First-principles data

Crystal, Symmetry, System, Theory, Remark, Result, measured
Ge3MoO6, Ia-3, -, r²SCAN+U, -, mass density 5.28 g/cm³; energy relative to competing phases 155 meV/atom, -
Mo19O49, P1, -, r²SCAN+U, the magnetic order is undecided, maximum atomic magnetic moment μ_max 1.61 μ_B; magnetic polarization J 0.00 T; energy of the lowest non-ferromagnetic order relative to the ferromagnetic state -15.1 meV per magnetic atom, -
SnMoO4, P213, no spin, r²SCAN+U+rVV10, -, E_form -1.78 eV atom⁻¹, -
FeHfNS2, P3m1, -, r²SCAN+rVV10, -, mass density 6.33 g/cm³; energy relative to competing phases 84 meV/atom; atomisation energy per atom 5.73 eV atom⁻¹; electronic density of states at the Fermi level N(E_F) 0.13 per eV per atom, -
YGeO3, P41212, -, r2SCAN, -, mass density 5.10 g/cm³; energy relative to competing phases 68 meV/atom; atomisation energy per atom 6.08 eV atom⁻¹, -
La3B2, C2/m, -, r2SCAN, the magnetic order is undecided, magnetic moment per atom 0.00 μ_B/atom, -
Sn3O4 (tritin tetroxide), P42/mbc, -, r²SCAN+rVV10, -, mass density 6.06 g/cm³; energy relative to competing phases 49 meV/atom; atomisation energy per atom 4.74 eV atom⁻¹, -
Mg7Ni5Sb2, P-3m1, -, "the learned potential PET-OMATPES, at its own relaxed structure and not DFT's", -, volume after relaxation with a machine learning potential 19.08 Å^3/atom; formation energy from a machine learning potential at its own optimized geometries -0.154 eV atom⁻¹; MLIP energy above competing phases (MLIP-relaxed structures) 125 meV/atom, -
Sr3NiO5, I4/mmm, -, r²SCAN+U, -, magnetic moment per atom 0.00 μ_B/atom, -
MoC (molybdenum monocarbide), P42mc, -, r2SCAN, -, E_form -0.14 eV atom⁻¹, MoC (phase not stated): formation enthalpy = -28.5 kJ/mol (298.15 K)
MgTi3C2N2, R-3m, (01-18) slab, r2SCAN, -, vacuum work function 4.01 eV, -
La2BiNiO6, P-1, -, r²SCAN+U+rVV10, -, E_form -2.51 eV atom⁻¹, -
ZrMnSn, P4/nmm, -, r2SCAN, -, magnetic moment per atom 1.18 μ_B/atom, -
HfTiSbSe6, P21/m, -, r²SCAN+rVV10, -, E_form -0.99 eV atom⁻¹, -
Fe6GaGe, Fm-3m, -, r2SCAN, -, K_0 155 GPa, -
SiAs (silicon arsenide), Fd-3m, -, DD-r²SCANH with spin-orbit coupling, -, calculated electronic band gap 2.77 eV, "SiAs (C2/m): band gap = 1.45 eV (powder, diffuse reflectance)"
Mn22IrB6, Fm-3m, -, r2SCAN, -, modulus of rigidity 101 GPa; Young's modulus 239 GPa, -
FeTa3N6, Ia-3, -, r2SCAN, -, magnetic moment per atom 0.00 μ_B/atom, -
Mg2Pt2H, Cmce, (221) slab, PBEsol, -, vacuum work function 4.33 eV, -
MoAsO4, Cc, -, r²SCAN+U, -, magnetic moment per atom 0.00 μ_B/atom, -
CrFeAl, P4/nmm, -, r2SCAN, -, mass density 5.79 g/cm³; energy relative to competing phases 28 meV/atom; atomisation energy per atom 4.08 eV atom⁻¹; electronic density of states at the Fermi level N(E_F) 0.39 per eV per atom, -
SrTeF6, Pna21, -, r2SCAN, -, calculated minimum direct band gap 5.89 eV, -
Co9B, Cmcm, -, r2SCAN, the magnetic order is undecided, maximum atomic magnetic moment μ_max 2.09 μ_B; magnetic polarization J 1.83 T; magnitude of the spin polarisation of the Fermi-level density of states 68 %; energy of the lowest non-ferromagnetic order relative to the ferromagnetic state 1 meV per magnetic atom, -
CdGaAlSnP4, I-4, -, r2SCAN, -, calculated electronic band gap 1.43 eV, -
LaTiN2, P4/nmm, -, PBEsol+DMFT at 600 K, -, magnetic-ion PDOS normalized to the total DOS at the poorer DMFT gap edge (0 when the gap is absent or determined by a wide band) 0.00 %, -
Ge5C2F2, P-3m1, -, r²SCAN+rVV10, -, mass density 5.21 g/cm³; energy relative to competing phases 482 meV/atom; atomisation energy per atom 4.43 eV atom⁻¹; electronic density of states at the Fermi level N(E_F) 0.15 per eV per atom, -
Sc2Ir5AlB2, P4/mbm, -, r2SCAN, -, magnetic moment per atom 0.00 μ_B/atom, -
AlSi4C4N, P3m1, compare: mixture, LDA, -, V_LDA 10.17 Å^3/atom; LDA formation energy -0.545 eV atom⁻¹, -
tetragonal CrB, I41/amd, -, r2SCAN, -, E_form -0.42 eV atom⁻¹, "CrB (orthorhombic, Cmcm): formation enthalpy = -75.4 kJ/mol, or -0.391 eV/atom"
CuCoInO4, P1, -, r²SCAN+U, the magnetic order is undecided, magnetic moment per atom 0.08 μ_B/atom, -
Ga2RuO5(O2), P1, -, r²SCAN+rVV10, -, mass density 5.05 g/cm³; energy relative to competing phases 54 meV/atom; atomisation energy per atom 4.68 eV atom⁻¹; electronic density of states at the Fermi level N(E_F) 0.09 per eV per atom, -
Pt2O3 (platinum(III) oxide), P2/m, -, r2SCAN, -, E_form -0.48 eV atom⁻¹, -